DFT results

## Al<sub>4</sub>Se<sub>3</sub>SCl<sub>4</sub> in No. 1
MACE-MPA-0+D3(BJ) (machine-learned potential) results
volume per atom: 26.1 Å³ per atom

## SnPb<sub>4</sub>Te<sub>5</sub> in No. 166, -3% equibiaxial strain in (0001)
rev-vdW-DF2 results
strain energy E<sub>s</sub>: 12.08 meV/atom
average in-plane stress (σ<sub>xx</sub> + σ<sub>yy</sub>)/2 (tensile > 0): -1.879 GPa

## Au3GaAlSb5 in R3m, on the lattice of In3GaAlSb5
DFT-PBEsol results
remark: without LO-TO splitting
ω<sub>max</sub>(Γ): 262 cm-1

## stannite Cu2ZnSiTe4 in I-42m, -1.5% uniaxial strain along [110]
DFT (r2SCAN) results
lowest zone-center optical phonon frequency (negative if imaginary): 56.71 cm-1

## Ba<sub>4</sub>SSe<sub>3</sub> in No. 47
r²SCAN+D3(BJ)-ATM results
calculated band gap: 2.38 eV

## Ga<sub>2</sub>In<sub>2</sub>S<sub>3</sub>Se in No. 160, +2% equibiaxial strain in (0001)
r²SCAN+D3(BJ) results
ε<sub>zz</sub> (z normal to the (0001) plane): -1.327 %

## CaYZn4 in F-43m
DFT-PBEsol results
lowest zone-center optical phonon frequency (negative if imaginary): 113.7 cm-1
electron-phonon coupling constant λ: 0.374
electron mean free path at room temperature: 6.771 nm

## MgLaIrGe2 in I-4m2
DFT-PBEsol results
remark: without LO-TO splitting
ω<sub>max</sub>(Γ): 311 cm-1

## SnSe (stannous selenide) in No. 87
r²SCAN+rVV10 results
volume per atom: 32.5 Å³ per atom
expt.: SnSe (Fm-3m): volume 27.27 Å³/atom (diffraction)

## ZnCuScMg in No. 216
DFT-PBEsol results
enthalpy of formation: -0.26 eV/atom

## MnCaSi<sub>2</sub>O<sub>6</sub> in No. 148, -2% strain applied along the [11-20] axis
DFT-PBEsol results
largest single-site spin moment (m<sub>max</sub>): 4.291 μ_B
strain energy E<sub>s</sub>: 1.501 meV/atom
uniaxial tensile stress (negative in compression): -1.908 GPa

## Ga<sub>4</sub>Cu<sub>2</sub>Fe in No. 139, using the FeCu<sub>2</sub>Al<sub>4</sub> cell parameters
DFT (r2SCAN) results
remark: doubtful: the cells may be in different spin or electronic states, so their differences needn't come from the stated change
lowest zone-center optical phonon frequency (negative if imaginary): 54.89 cm-1

## Al<sub>2</sub>V<sub>2</sub>Zr in No. 127
DFT (r2SCAN) results
ρ: 5.087 g/cm³
mean distance to the closest neighbouring atom: 2.614 Å
lattice parameter a: 7.201 Å
c: 3.110 Å
mean distance d<sub>avg</sub> of the 6 nearest atoms from the V site: 2.641 Å

## AgScBaSe<sub>3</sub> in No. 63
hybrid DFT (HSE06) results
calculated band gap: 1.72 eV

## AuK<sub>4</sub>RbAs<sub>2</sub> in No. 166
hybrid DFT (HSE06) results
calculated lowest direct bandgap: 1.718 eV

## Ca<sub>6</sub>Se<sub>3</sub>O<sub>2</sub> in No. 12
MACE-MPA-0 (machine-learned potential) results
shear modulus (VRH average): 23.41 GPa
aggregate Young's modulus Y (VRH): 59.74 GPa
Poisson's ratio (Voigt–Reuss–Hill average): 0.276
longitudinal wave speed c<sub>L</sub> in a polycrystal: 4.790 km s⁻¹
S-wave velocity of the polycrystalline material: 2.665 km s⁻¹
θ<sub>D</sub> from the mean sound velocity: 309.2 K

## ScTaO<sub>4</sub> (scandium orthotantalate) in No. 15
DFT-PBEsol results
ε<sub>s</sub>: 28.5

## VNb<sub>2</sub>TaN<sub>4</sub> in No. 25
WC results
density of states within about 0.2 eV of the Fermi energy: 0.104 states/eV per atom

## F6NaRh in R-3, -2.4% equibiaxial strain in (0001), other strain components zero
DFT (r2SCAN) results
magnetic moment: 0.25 μB per atom

## KSeO<sub>2</sub>F (potassium fluoroselenite) in No. 11, +0.8% strain applied along the [100] axis
MACE-MPA-0 (machine-learned potential) results
lowest zone-center optical phonon frequency (negative if imaginary): 42.03 cm-1

## Pb<sub>4</sub>SrBaTe<sub>6</sub> in No. 12, -3.6% strain applied along the [010] axis
PET-OMAD-S (machine-learned potential) results
strain energy E<sub>s</sub>: 4.804 meV/atom
uniaxial tensile stress (negative in compression): -1.167 GPa

## 2H-tungsten(IV) selenide in No. 194, +0.5% strain applied along the [11-20] axis
rev-vdW-DF2 results
calculated band gap: 0.96 eV
expt.: unstrained WSe2 (layered bulk crystal, P63/mmc): band gap 1.32 eV (scanning tunnelling spectroscopy)

## Zr<sub>2</sub>Se<sub>3</sub>Te in No. 156
rVV10 results
remark: without LO-TO splitting
ω<sub>max</sub>(Γ): 239 cm-1

## Al<sub>5</sub>Pt<sub>4</sub>Rh in No. 83
TM results
remark: doubtful
density of states within about 0.2 eV of the Fermi energy: 0.347 states/eV per atom

## BeTe in P4/nmm
rev-vdW-DF2 results
volume per atom: 23.5 Å³ per atom

## Ta2WO8 in Cm, +1.5% biaxial strain in the (001) plane
hybrid DFT (HSE06) results
lowest zone-center optical phonon frequency (negative if imaginary): -300.8 cm-1

## Ga<sub>2</sub>Ru in No. 70, +2% equibiaxial strain in (100)
hybrid DFT (HSE06) results
volume per atom: 14.3 Å³ per atom

## In<sub>2</sub>Ni<sub>3</sub>Ge in No. 191, using the Ni<sub>3</sub>In<sub>2</sub>Sn cell parameters
r²SCAN+rVV10 results
calculated band gap: 0.00 eV

## LiCsTeCl<sub>6</sub> in No. 149, pressurized to 4 GPa
revPBE0 results
calculated band gap: 3.86 eV

## ZnMoO<sub>4</sub> (zinc molybdenum oxide) in No. 13, +3% strain applied along the [001] axis
LC-ωPBE results
lowest zone-center optical phonon frequency (negative if imaginary): 78.36 cm-1

## NbHf<sub>3</sub>CN<sub>2</sub> in No. 107
PBEsol+DMFT results
calculated band gap: 0.00 eV

## HgAl4As4Se in R3m, on the lattice of HgGa4As4Se
DFT-PBEsol results
remark: without LO-TO splitting
ω<sub>max</sub>(Γ): 385 cm-1